aluminum nitride, film with its surfaces parallel to the (0001) planes, roughly 15 Å in thickness, outermost Al sites occupied by Ga / DFT (PBE) / ionization energy 4.73 eV
bulk Janus 3R-MoSSe, nanosheet, 3-layer stack / r2SCAN+rVV10 (remark: doubtful) / ionization energy 6.04 eV
(11-20) Hg2SeTe surface (space group P3m1, #156), slab thickness = 6.6 Å / r2SCAN meta-GGA / ionization energy 5.44 eV
In3GaTeSe3 (space group Cm, #8), nanosheet, 2-layer stack / PBEsol+D3(BJ) (remark: doubtful) / ionization energy 5.65 eV
(11-20) PbMgSe2 surface (space group R-3m, #166), slab thickness = 8.1 Å / DFT (PBEsol) / ionization energy 5.06 eV
(100) Pb4S2SeTe surface (space group C2/m, #12), slab thickness = 7.0 Å / DFT (PBE) / ionization energy 5.19 eV
(110) PbSnTe2 surface (space group P4/mmm, #123), slab thickness = 9.6 Å / r2SCAN meta-GGA / ionization energy 4.21 eV
(110) RbNaHI surface (space group P4mm, #99), slab thickness = 6.1 Å / AM05 / ionization energy 4.21 eV
(110) gallium phosphide surface, slab thickness = 11.7 Å / HSE06@PBE / ionization energy 5.76 eV; vs lab value: ionisation energy 6.01 eV ((110) face)
(001) rutile germanium dioxide surface (space group P4_2/mnm, #136), slab thickness = 4.4 Å / DFT (PBEsol) / ionization energy 6.81 eV
(010) SnSi5 surface (space group Imm2, #44), H-terminated 11.9 Å slab / HSE06@PBE / ionization energy 4.62 eV
Sb2Se2Te (space group R-3m, #166), nanosheet, 1 layer thick / PBE+D3 / ionization energy 5.41 eV
(111) vacancy-ordered double perovskite cesium tellurium iodide surface, slab thickness = 20.1 Å / DFT (PBEsol) / ionization energy 5.65 eV
diphosphorus triselenide (space group P2_1/c, #14), nanosheet, 3-layer stack / PBE+D3(BJ) / ionization energy 5.24 eV
Cs2RbI3 (space group I4/mmm), (110) surface, 7.5 Å film / DFT (PBEsol) / ionization energy 5.51 eV
(11-20) Pb4SnSe5 surface (space group R-3m, #166), slab thickness = 8.6 Å / DFT (PBEsol) / ionization energy 4.54 eV